Computed values

DFT-r2SCAN gives SnIr2Sr2Si (P4mm, No. 99) an a-axis lattice constant of 4.303 Å, a c-axis lattice parameter of 7.773 Å, a volumetric mass density of 8.152 g cm⁻³, a mean NN distance of 2.722 Å and a mean bond length at the Sn site for 4-fold coordination of 2.683 Å.
DFT-r2SCAN predicts that ZnCdMg2O4 (P-4m2, No. 115) (-1% strain applied along the [001] axis) has an a-axis lattice constant of 3.321 Å, a c-axis lattice parameter of 9.279 Å, a volumetric mass density of 4.711 g cm⁻³, a mean NN distance of 2.001 Å, a shortest bond length from O to its first coordination sphere of 1.973 Å and a largest O–ligand distance in the first coordination shell of 2.186 Å.
DFT-r2SCAN gives MgIr3 (Imm2) (-2.25% biaxial strain in the (001) plane) an a-axis lattice constant of 2.687 Å, a lattice constant b of 8.604 Å, a c-axis lattice parameter of 4.843 Å, a volumetric mass density of 17.83 g cm⁻³, a mean NN distance of 2.633 Å and a shortest bond length from Mg to its first coordination sphere of 2.627 Å.
r²SCAN+rVV10 predicts that GeSbTe3 (P2_1/m, No. 11) (under 1 GPa pressure) has an a-axis lattice constant of 7.026 Å, a lattice constant b of 4.089 Å, a c-axis lattice parameter of 10.26 Å, a volumetric mass density of 6.506 g cm⁻³, a mean NN distance of 2.867 Å and a shortest bond length from Te to its first coordination sphere of 2.759 Å.
DFT-r2SCAN predicts that RuSrP (P4/nmm, No. 129) has an a-axis lattice constant of 4.019 Å, a c-axis lattice parameter of 9.086 Å, a volumetric mass density of 4.970 g cm⁻³, a mean NN distance of 2.624 Å, a shortest bond length from P to its first coordination sphere of 2.328 Å and a largest P–ligand distance in the first coordination shell of 2.328 Å.
DFT-r2SCAN gives AlPtMo3Ti3 (R3, No. 146) an a-axis lattice constant of 7.060 Å, a c-axis lattice parameter of 8.656 Å, a volumetric mass density of 8.713 g cm⁻³ and a mean NN distance of 2.550 Å.
DFT-r2SCAN gives W (Im-3m) an a-axis lattice constant of 3.169 Å, a volumetric mass density of 19.18 g cm⁻³, a mean NN distance of 2.744 Å and a mean bond length at the W site for 8-fold coordination of 2.744 Å. In experiments on it, a = 3.158 Å (bcc, 293 K) and the density is 19.3 g/cm³ (bulk).
DFT-r2SCAN gives Y6WO12 (R-3) an a-axis lattice constant of 9.762 Å, a c-axis lattice parameter of 9.324 Å, a volumetric mass density of 5.886 g cm⁻³, a mean NN distance of 2.093 Å, a shortest bond length from O to its first coordination sphere of 1.936 Å and a largest O–ligand distance in the first coordination shell of 2.288 Å. Experimentally, it has a = 9.751, c = 9.332 Å (diffraction). Experimentally, Y6WO12 (Fm-3m) has a density of 6000 kg/m³.